DFT results

| Compound | Space group | measured | Functional | Mean atomic volume [Å³/atom] |
|---|---|---|---|---|
| kesterite Ag2GeS4Zn | - | - | r²SCAN | 21.5 |
| LuUO4 | I41/amd | - | HSE | 12.3 |
| Li4O6TeZn | C2/c | - | HSE | 9.3 |
| LaRh2Si2 | I4/mmm | - | r²SCAN | 17.6 |
| GeHf2O8Si | C2/m | - | r²SCAN | 11.2 |
| D019 Fe3Ga | - | Fe3Ga (Pm-3m): volume = 12.45 Å³/atom (diffraction) | r²SCAN | 12.2 |
| ClF3Sn | I4_1/a | - | r²SCAN | 23.1 |
| SbSn2Y3Zr2 | I4/mmm | - | r²SCAN | 27.5 |
| TlCd15Be4S20 | P1 | - | r²SCANh | 22.8 |
| BaSe (barium selenide) | P6_3/mmc | BaSe (Fm-3m): volume = 35.94 Å³/atom (diffraction) | HSE | 36.8 |
| Ag2Ba6Hf3Li4O24Sc6Sr6Te6 | F222 | - | r²SCAN | 17.5 |
| zinc-blende aluminum arsenide | F-43m | volume = 22.67 Å³/atom (diffraction) | r²SCAN+rVV10 | 22.7 |
| Li2MnZrO4 | I-4m2 | - | r²SCAN+U | 10.5 |
| TlAgF2 | R-3m | - | r²SCAN | 17.3 |
| Lu2MnHf2N5 | C2/m | - | r²SCAN | 12.1 |
| InPb7Te8 | Fm-3m | - | r²SCAN+rVV10 | 33.6 |
| Fe5Te4 | I4/m | - | r²SCAN | 20.2 |
| F6NiPb2 | P4_2/ncm | - | r²SCAN+U+rVV10 | 13.5 |
| Hf2O5SZr | P2_1/c | - | r²SCAN+rVV10 | 12.2 |
| LiN28Si14TiW6 | R3 | - | r²SCAN+rVV10 | 10.6 |
| WCoSi | Ama2 | - | r²SCAN | 12.0 |
| Hf35TlSn3GeC28Sb10 | R3 | - | r²SCAN | 17.8 |
| zinc-blende gallium(III) arsenide | F-43m | volume = 22.59 Å³/atom (diffraction) | HSE | 22.9 |
| SrEr2Se4 | Pnma | - | r²SCAN+rVV10 | 26.8 |